NaCl-type lutetium monobismuthide, under uniaxial strain of +1.6% in the [111] direction, other dimensions fixed
functional: GGA-PBEsol
softest optical mode frequency at q = 0 (negative if unstable): 116.0 1/cm

LiBiO₃ (lithium bismuthate) (space group R3̄c)
functional: GGA-PBEsol
softest optical mode frequency at q = 0 (negative if unstable): -172.1 1/cm

O4 Zn3 (space group Fd3̄m)
functional: SevenNet-0 (machine-learned potential)
softest optical mode frequency at q = 0 (negative if unstable): 91.48 1/cm

InScNP (space group P3m1)
functional: PET-OMAD-S (machine-learned potential)
softest optical mode frequency at q = 0 (negative if unstable): 87.21 1/cm

LaCuAl3 (space group I4mm), on the lattice of LaAuAl3
functional: GGA-PBE
softest optical mode frequency at q = 0 (negative if unstable): 93.84 1/cm

Ag1 Cu1 Ga1 In1 O4 (space group P3m1)
functional: SevenNet-0 (machine-learned potential)
softest optical mode frequency at q = 0 (negative if unstable): 32.45 1/cm

Hg1 Mg1 Te4 Zn2 (space group P4̄m2)
functional: r²SCAN
softest optical mode frequency at q = 0 (negative if unstable): 26.64 1/cm

CuPt-ordered InGaSb₂, (0001) biaxial strain, ε = -1.6%
functional: GGA-PBE
softest optical mode frequency at q = 0 (negative if unstable): 35.40 1/cm

Ga1 In3 P4 (space group Amm2)
functional: MACE-MPA-0 (machine-learned potential)
softest optical mode frequency at q = 0 (negative if unstable): 57.68 1/cm

Co2 Hf1 (space group Fd3̄m), lattice fixed to that of TiCo₂
functional: PET-OMat-S (machine-learned potential)
softest optical mode frequency at q = 0 (negative if unstable): 126.6 1/cm

LiNbO3 (space group P21/c)
functional: GGA-PBEsol
softest optical mode frequency at q = 0 (negative if unstable): 71.69 1/cm

Al2 Ga1 In3 Sb6 (space group P3m1)
functional: GGA-PBEsol
softest optical mode frequency at q = 0 (negative if unstable): 24.89 1/cm

Al3 Ni2 Rh1 (space group P4/mmm)
functional: GGA-PBE
softest optical mode frequency at q = 0 (negative if unstable): 122.7 1/cm

Heusler Rh₂CuSn, (001) biaxial strain, ε = +2.4%
functional: GGA-PBE
softest optical mode frequency at q = 0 (negative if unstable): 141.8 1/cm

MoSe₂ (molybdenum(IV) selenide), freestanding sheet, both in-plane lattice constants changed by +1%
functional: Stillinger-Weber (force field)
softest optical mode frequency at q = 0 (negative if unstable): 166.6 1/cm

Mg₂GeO₄ (magnesium orthogermanate) (space group P3̄m1), (0001) biaxial strain, ε = -1%
functional: GGA-PBE
softest optical mode frequency at q = 0 (negative if unstable): 118.2 1/cm
mean clamped-ion dielectric constant: 3.154
isotropically averaged refractive index n(λ → ∞): 1.776
birefringence Δn (n_e − n_o): 0.076
measured: unstrained Mg2GeO4 (Fd-3m): refractive index 1.769 (powder, at 589 nm, grain immersion in white light)